We ran PBEsol on the (11-20) surface of PdNiIn3 [P3m1] (6.7 Å film) and found that its E_surf is 1.05 J m⁻². We ran PBE0@PBE on a (110)-oriented surface of sinoite (Si2N2O) (film thickness 14.1 Å) and found that its calculated minimum direct energy gap is 6.224 eV. We ran PBE+D3(BJ) on Hf3S4Se2 [P-3m1] and found that its calculated largest Eg near the Fermi energy is 0.511 eV and its calculated energy of the lowest unoccupied state relative to the highest occupied state is 0.511 eV. We ran LDA on a two-dimensional structure of GaSe and found that its IP is 5.71 eV. We ran r2SCAN on InGa5As2P4 [P1] and found that its CBM effective mass is 0.15 m0. We ran PBEsol on a (10-10)-oriented surface of wurtzite GaP (film thickness 16.6 Å) and found that its calculated minimum direct energy gap is 1.388 eV. Experimentally, GaP (P63mc) has a band gap of 2.19 eV (nanostructure, film, 10 K, photoluminescence excitation). When a (010)-oriented surface of In3AlGa2P3As3 [Cm] (film thickness 12.2 Å) is calculated with PBEsol+D3, the IP is 4.97 eV. We ran WC on a (001)-oriented surface of B20 CoSi [P2_13] (film thickness 8.8 Å) and found that its electron work function is 4.43 eV. Experimentally, CoSi (P213) has a work function of 4.87 eV (polycrystal). We ran PBE on In2AlSbAs2 [I-4m2] (with -3% equibiaxial strain parallel to (001) in the ordered crystal's frame) and found that its calculated energy of the lowest unoccupied state relative to the highest occupied state is 0.000 eV. When Al2NP [R3m] is calculated with HSE06, the calculated minimum direct energy gap is 0.223 eV. When neutral V_P (site 3 of 3) in ordered AlP0.5As0.5 [Cm] (36-atom cell, chemical potentials of the pure elements) is calculated with PBE (remark: doubtful), the formation energy is 4.04 eV. We ran HSE06@PBE on a two-dimensional structure of Hf2ZrS6 [P-31m] (4 layers thick) and found that its IP is 6.85 eV. We ran MACE-MPA-0 (machine-learned potential) on the (001) surface of orthorhombic TiNiSi [Pnma] (10.5 Å film) and found that its E_surf is 2.47 J m⁻². We ran PBEsol on a two-dimensional structure of 1T-TiSe2 [P-3m1] (5 layers thick) and found that its electronic DOS in a window of about ±0.2 eV centered on the Fermi energy is 0.319 states/eV per atom. When Zn_Al in InAlO3 [R32] (site fraction 1/8) is calculated with PBE, the substitutional energy is 5.51 eV. We ran PBE on TaVN2 [Imm2] and found that its unit cell dimension a is 2.874 Å, its lattice constant b is 5.550 Å, its unit cell dimension c is 4.939 Å, its crystal density is 10.95 g/cc, its mean nearest-neighbour distance is 2.140 Å and its minimum nearest-neighbour distance is 2.140 Å. We ran RPBE on a (110)-oriented surface of zinc-blende FeN (film thickness 5.9 Å) (remark: doubtful: the gap is so narrow that the bands may be crossed or inverted) and found that its calculated minimum direct energy gap is 0.176 eV. We ran PBEsol on LiHg3 [P6_3/mmc] (+1.2% biaxial strain in the (0001) plane) and found that its unit cell dimension a is 6.318 Å and its unit cell dimension c is 4.710 Å. Measurements on unstrained LiHg3 (Ni3Sn type, hexagonal, P63/mmc) find a = 6.253, c = 4.804 Å. When KGdOSe [R3m] is calculated with PBE, the lowest zone-center optical phonon frequency (negative if imaginary) is 86.75 cm⁻¹. We ran PBE on the (110) surface of IrPtAl2 [P4/mmm] (4.1 Å film) and found that its electronic DOS in a window of about ±0.2 eV centered on the Fermi energy is 0.623 states/eV per atom. We ran PBE on Zn substituting for Si in Pd2GeSi [P21/m] (25% Zn) and found that its electronic DOS in a window of about ±0.4 eV centered on the Fermi energy is 0.247 states/eV per atom. When neutral C_i in BaEuSi4 [P-3m1] (24-atom supercell) is calculated with PBE, the electronic DOS in a window of about ±0.4 eV centered on the Fermi energy is 0.744 states/eV per atom, the spin polarization near EF is 45.69 %, the net spin magnetisation per cell is 27.11 μB and the maximum site-projected spin moment is 6.661 μB. We ran Stillinger-Weber (force field) on ordered Cd0.5Hg0.5Se0.5Te0.5 [P3m1] and found that its Voigt–Reuss–Hill shear modulus is 19.51 GPa, its Young's modulus (Voigt–Reuss–Hill average) is 51.37 GPa, its C11 is 74.46 GPa, its C12 is 35.40 GPa, its C13 is 30.78 GPa and its C33 is 77.21 GPa. We ran PBEsol on In4Al2P5As [Pm] and found that its unit cell dimension a is 7.077 Å, its lattice constant b is 4.079 Å, its unit cell dimension c is 9.985 Å, its crystal density is 4.281 g/cc, its mean nearest-neighbour distance is 2.449 Å and its mean nearest-neighbour (NN) distance of arsenic for a coordination number of 4 is 2.569 Å. When ordered Hf0.5Zr0.5S2 [P2/m] is calculated with LDA, the V/N is 20.8 Å³ per atom. We ran LDA on PtPI [P3m1] and found that its electronic DOS in a window of about ±0.2 eV centered on the Fermi energy is 0.421 states/eV per atom and its ⟨vF⟩ is 5.625 10⁵ m/s. We ran PBEsol on a (10-10)-oriented surface of η-MgZn2 [P6_3/mmc] (film thickness 8.9 Å) and found that its electron work function is 3.95 eV. We ran PBEsol on a (101) film of MnGa (about 9 Å thick ({111} on the underlying cubic axes), with Sn for the outermost Ga) and found that its electronic DOS in a window of about ±0.2 eV centered on the Fermi energy is 0.665 states/eV per atom, its spin polarization near EF is -16.90 % and its maximum site-projected spin moment is 2.692 μB. We ran LDA on ordered Cd0.75Zn0.25S0.5Se0.5 [Cm] and found that its calculated minimum direct energy gap is 0.932 eV. We ran PBE+D3(BJ) on tetragonal BiOBr and found that its unit cell dimension a is 3.936 Å, its unit cell dimension c is 8.110 Å, its crystal density is 8.057 g/cc, its mean nearest-neighbour distance is 2.620 Å and its mean nearest-neighbour (NN) distance of bismuth for a coordination number of 4 is 2.339 Å. When BiOBr (P4/nmm) is measured, a = 3.915, c = 8.076 Å (tetragonal) and the density is 8.082 g/cm³ (tetragonal, E0_1 type). When Ca3Ag3As2P [P-6] is calculated with PBEsol, the calculated band gap is 0.00 eV. We ran SevenNet-l3i5 (machine-learned potential) on neutral V_In in CdInAlO4 [R3m] (28-atom cell, chemical potentials of the pure elements) and found that its formation energy is 7.84 eV.